DFT results

Bi2CuO4 in I4/mmm, (100) surface, 3.9 Å film by HISS => vacuum work function 4.90 eV; vs expt.: Bi2CuO4 (P4/ncc): work function = 5.79 eV (film, UPS secondary-electron cutoff)
CdZn4S2Te3(010) slab in #8, d_slab = 6.2 Å by WC => ionization potential 5.53 eV
HfGaS in P4/nmm, neutral S-on-Ga antisite, 48-atom cell by DFT (PBEsol) (remark: doubtful) => DOS within ~0.4 eV of EF 0.275 states/eV per atom
ScAuAg in #129 by PET-OMat-S (machine-learned potential) => elastic stiffness coefficient c44 49.31 GPa, Poisson's ratio (Hill) 0.310
TiFe2Ga in Fm-3m, neutral Ga-on-Ti antisite, 32-atom cell, from the pure elements by r²SCAN+rVV10 (remark: doubtful) => formation energy 0.57 eV
PbZnSe2 in #186, sheet, 1L by rev-vdW-DF2 => ΔHf -0.33 eV/atom
CaHf4Zn5(101) slab in #123, d_slab = 13.0 Å by r2SCAN meta-GGA => vacuum work function 3.80 eV
Ta3Nb2Au in #123, neutral Au vacancy (V_Au), 24-atom host supercell by TPSS => DOS within ~0.4 eV of EF 1.003 states/eV per atom